compound  space group  case  theory  calculated bandgap [eV]  expt.
Ag11CuSn4  Fmm2  -3% biaxial strain in the (010) plane  GGA-PBE  0.00  -
NiAuSn8  C222  -1.5% uniaxial strain along [010]  GGA-PBEsol  0.00  -
Ir3RuSn4  R3  -  r²SCAN  0.00  -
Ba2TiSnO6  P4/mmm  +2% biaxial strain in the (110) plane  PBE0  4.54  -
zinc-blende CdTe  F-43m  +3% biaxial strain in the (111) plane, other dimensions held  HSE06  1.13  unstrained CdTe (F-43m): band gap = 1.4 eV (298 K, direct)
O4SiSn  P2  -4.5% [010] uniaxial strain  PBE0@PBE  4.66  -
Co4MnNi3  P-4m2  (100) in-plane biaxial strain of +3%  GGA-PBEsol  0.00  -
Ca2O6TiZr  P4/mmm  -  HSEsol  3.04  -
GaGeV  Fdd2  in the VGeSi lattice  GGA-PBEsol  0.00  -
C4GeSi5  Cm  +1% [100] uniaxial strain  GGA-PBE  0.00  -
W2MoSi6  C222  +4.5% uniaxial strain along [100]  HSE06  0.32  -
zinc-blende indium(III) phosphide  F-43m  -  GW (G0W0@PBE)  1.03  band gap = 1.34 eV (zincblende, 298 K, direct)
brookite (titania)  -  -3% [001] uniaxial strain  HSE06  3.75  unstrained TiO2 (brookite, Pbca): band gap = 3.2 eV (direct)
chalcopyrite N2NaP  I-42d  (001)-plane biaxial strain: -2.4%, cell clamped out of plane  GLLB-SC  7.87  -
2H-elemental silicon  -  (10-10) in-plane biaxial strain of -0.5%  LDA  0.26  unstrained Si (4-layer polytype, P63/mmc): band gap = 1.2 eV (optical transmission)
CNNbTa  P3m1  -0.5% [1-100] uniaxial strain  GGA-PBEsol  0.00  -